RuSr2H6 [Fm-3m] was studied in PET-OMAD-S (machine-learned potential), where its volume equals 12 Å3/atom. In the lab, it shows a volume of 12.19 Å³/atom (diffraction).

GaNaRb2I4 [P2/m] (under an applied pressure of 2 GPa) was studied in DFT (PBEsol), where its theoretical band gap equals 2.7 eV.

HgPbSTe [Cm] was studied in DFT (PBEsol) (remark: doubtful), where its theoretical direct band gap equals 0.781 eV.

InAgCa2Se4 [I-42m] was studied in DFT (PBEsol) (remark: doubtful), where its directionally averaged lattice thermal conductivity κ_L at 300 K equals 0.646 W/m-K, its in-plane (⊥ c) lattice thermal conductivity at 300 K equals 0.757 W/m-K, its c-axis phonon thermal conductivity κ_ph at T = 300 K equals 0.424 W/m-K and its mean κ_lat of the monoisotopic crystal at T = 300 K equals 0.647 W/m-K.

Within QSGW, B1 aluminum nitride (-3% (110) biaxial strain) is found to have a theoretical band gap of 6.6 eV. When unstrained AlN (2H, P63mc) is measured, the band gap is 6.2 eV (direct).

Within GLLB-SC, Ga4AsPSb2 [I-4] (uniaxial [100] strain of +0.5%) is found to have a theoretical band gap of 0.9 eV.

Within DFT (PBEsol), AlCsSi [P-6m2] is found to have a lowest q = 0 optical phonon frequency ν_opt (minus sign if imaginary) of 71.84 cm^-1.

Within hybrid DFT (HSE06), Mg5ZnTe6 [P-31m] is found to have a theoretical band gap of 0.5 eV.